First-principles data

PBE+D3(BJ) run on Nb3MoS8 [#8] finished: lattice constant a = 11.88 Å, lattice constant b = 3.264 Å, lattice constant c = 11.32 Å, density = 4.836 g/cm³, mean distance to the nearest neighbour = 2.435 Å, β of the conventional cell = 99.06 °
MACE-MPA-0 (machine-learned potential) run on RuCoNiSi6 [#44] finished: lowest optical phonon at the zone centre (negative if imaginary) = 94.82 cm⁻¹
r2SCAN meta-GGA run on KLaSiS4 [#11] finished: volume = 26.0 Å³ per atom
r2SCAN meta-GGA run on K2PtC2 [#164], ε_biax = +4.5% in the (11-20) plane (remark: without LO-TO splitting) finished: highest zone-center phonon frequency = 1728 cm⁻¹ [measured: unstrained K2PtC2 (P-3m1): highest zone-centre phonon = 1840 cm⁻¹ (powder, Raman)]
DFT (PBE) run on MgCdZn2O4 [P-42m] finished: mean electron effective mass = 0.17 electron masses
r2SCAN meta-GGA run on Mg2ZnO3 [#187], under biaxial strain of +1% in the (0001) plane, other dimensions fixed finished: mean distance to the nearest neighbour = 2.027 Å, shortest distance from Mg to its first shell of neighbours = 2.027 Å, longest distance from Mg to its first shell of neighbours = 2.128 Å
DFT (PBEsol) run on Zn7SSe6 [Imm2] finished: volume = 21.9 Å³ per atom
DFT (PBEsol) run on InAg7O4 [#12] finished: volume = 17.7 Å³ per atom
DFT-LDA run on Si8C7Ge [P3m1] (remark: doubtful: it includes the strain energy of another functional's geometry) finished: formation energy = -0.11 eV per atom
WC run on CoNiCu [#44] (remark: doubtful: it includes the strain energy of another functional's geometry) finished: formation energy = 0.09 eV per atom
DFT (PBE) run on HfZr2NbO8 [I-4], -1% uniaxial strain along [001] finished: computed band gap = 0.00 eV
r2SCAN meta-GGA run on FePt [#221] (remark: not the ground state) finished: volume = 14.2 Å³ per atom [measured: FePt (P4/mmm): volume = 13.70 Å³/atom (diffraction)]
MACE-MPA-0 (machine-learned potential) run on Fe3C2 [I4/mmm], +1% biaxial strain in the (001) plane finished: volume = 9.2 Å³ per atom
DFT (PBEsol) run on spinel Mg2GeO4, ε_biax = +2% in the (110) plane finished: static dielectric constant = 8.9
DFT (PBEsol) run on HfNbCrN3 [#156], uniaxial strain ε = +2% along [0001] finished: volume = 10.2 Å³ per atom
PBE+D3(BJ) run on SeS [#3], at a pressure of 3 GPa finished: lattice constant a = 4.839 Å, lattice constant b = 3.831 Å, density = 4.419 g/cm³, mean distance to the nearest neighbour = 2.219 Å, longest distance from S to its first shell of neighbours = 2.318 Å, change in volume = -11.95 % [measured: SeS (phase not stated) at ambient pressure: density = 3.29 g/cm³]